According to BEEF-vdW, Cu3TaS3Te (R3m) has a directionally averaged hole effective mass (harmonic mean) of 0.680 m0.
At the SevenNet-l3i5 (machine-learned potential) level, Co2SiGe2 (P-3m1) (remark: without LO-TO splitting) shows an ω_max(Γ) of 311 cm^-1.
At the DFT-HSE06 level, HgZn4SeTe4 (Cm) (-0.75% (001) biaxial strain) shows a wavenumber of the lowest-lying optical phonon at the Brillouin zone centre (negative if imaginary) of 28.73 cm^-1.
At the HISS level, Ca4SnAs (P4/mmm) shows a calculated band gap of 0.00 eV.
At the MS2 level, Pd3Si2 (R-3m) (-2.4% (0001) biaxial strain) shows an electronic density of states near the Fermi level (within about 0.2 eV) of 0.451 states/eV per atom.
At the PET-MAD-S 1.6 (machine-learned potential) level, CsLiZnF6 (P312) (remark: without LO-TO splitting) shows an ω_max(Γ) of 484 cm^-1.
According to DFT-r2SCAN, In8SnPb (C2/m) has a lattice constant a of 28.22 angstrom, a b of 3.482 angstrom, a unit-cell edge length c of 5.612 angstrom, a crystallographic density D_x of 7.639 g cm⁻³, an average distance from each atom to its closest neighbor of 3.249 angstrom and a lattice angle β of the conventional cell of 101.2 deg.
According to DFT-HSE06, CuAg3Si2Se6 (P1) has a calculated band gap of 1.57 eV.
At the DD-PBE0 level, SrMgNBr (R-3m) shows a calculated minimum direct band gap of 3.450 eV.
At the PET-OMat-S+D3(BJ) (machine-learned potential) level, KHg2InSe4 (I222) shows a wavenumber of the lowest-lying optical phonon at the Brillouin zone centre (negative if imaginary) of 28.23 cm^-1.
According to mBEEF, HfZrSi4C6 (Cm) has a mixing energy relative to HfSi2C3 and ZrSi2C3 in the Imm2 structure of 0.553 meV atom⁻¹.
According to LAK, dhcp Pd (P63/mmc) (+1.6% axial strain along [11-20] at fixed cross-section) has an electronic density of states near the Fermi level (within about 0.2 eV) of 2.352 states/eV per atom, an average electron speed at the Fermi level of 2.083 10⁵ m/s, a total energy per atom referenced to zero strain of 2.235 meV atom⁻¹ and a uniaxial stress (+ tensile, − compressive) of 2.166 GPa.
At the DFT-r2SCAN level, Ba2YZrO6 (C2/m) (-2.4% biaxial strain in the (001) plane) shows an electronic density of states near the Fermi level (within about 0.2 eV) of 0.994 states/eV per atom, a total energy per atom referenced to zero strain of 11.02 meV atom⁻¹ and a mean in-plane normal stress in the tension-positive convention of -4.716 GPa.
According to PBEsol+SOC, Li2CrInO4 (C2/m) has a calculated band gap of 1.31 eV.
At the DFT-r2SCAN level, Na2Mg2SbP (P4mm) ((1,1) superlattice) shows a CBM effective mass of 0.29 m0.
At the SevenNet-0 (machine-learned potential) level, Ba2MgSbO6 (Fm-3m) (remark: without LO-TO splitting) shows an ω_max(Γ) of 631 cm^-1.
According to DFT-HSE06, Ag9Pt (P4/mmm) has a ΔH_f of 0.00 eV/atom.
At the DFT-r2SCAN level, KAuI2 (P63/mmc) shows a CBM effective mass of 0.51 m0.
According to DFT-HSE06, Sc4NS3 (Cmmm) (same cell size and shape as Sc4BS3) has a calculated band gap of 0.00 eV.
According to DFT-PBEsol, SrLu2S2H4 (I4/mmm) (-0.5% [100] uniaxial strain) (remark: doubtful: the gap is so narrow that the bands may be crossed or inverted) has a calculated band gap of 0.06 eV.
At the r2SCAN+rVV10 level, PbCdSe2 (P4/nmm) shows a V/N of 26.0 Å³/atom.
According to DFT-HSE06, Ba2Ga (I4/mmm) has a V/N of 44.5 Å³/atom.
At the SG4 level, scheelite-type ScVO4 (-0.75% (001) biaxial strain) shows a V/N of 10.3 Å³/atom. Experiment gives unstrained ScVO4 (I41/amd) a volume of 11.72 Å³/atom (diffraction).
At the B1WC level, Ga3AlN2P2 (Cm) (+1.5% uniaxial strain along [010], other dimensions held) shows a calculated band gap of 1.00 eV.
According to PET-MAD-S 1.6 (machine-learned potential), KPF6 (Fm-3m) has a V/N of 19.0 Å³/atom. Measurements on KPF6 (Pa-3) find a volume of 14.32 Å³/atom (diffraction).
At the HSEsol level, MoGe (Pm-3m) (same cell size and shape as MoSi) shows an electronic density of states near the Fermi level (within about 0.2 eV) of 0.889 states/eV per atom.
At the DFT-PBEsol level, Ta5Ni2 (I4/mmm) shows a bulk elastic modulus of 216 GPa.
At the PET-OMAD-S (machine-learned potential) level, Ti3SnO8 (C222) shows a S-wave velocity of the polycrystalline material of 3.176 km/s and an elastic-constant Debye temperature T_D of 466.3 K.
According to HISS, InGa2BAs4 (R3m) has a V/N of 21.5 Å³/atom.
According to SevenNet-l3i5 (machine-learned potential), Ag2W3Mo3O16 (C2) (remark: without LO-TO splitting) has an ω_max(Γ) of 798 cm^-1.
According to DFT-PBEsol, Li4SrSb2 (R-3m) has a wavenumber of the lowest-lying optical phonon at the Brillouin zone centre (negative if imaginary) of 65.15 cm^-1, a relative permittivity ε_r (electronic contribution, averaged over directions) of 9.514 and a zero-frequency electronic refractive index (directional average) of 3.084.
At the DFT-HSE06 level, SrAuSb (P-6m2) shows a calculated band gap of 0.00 eV.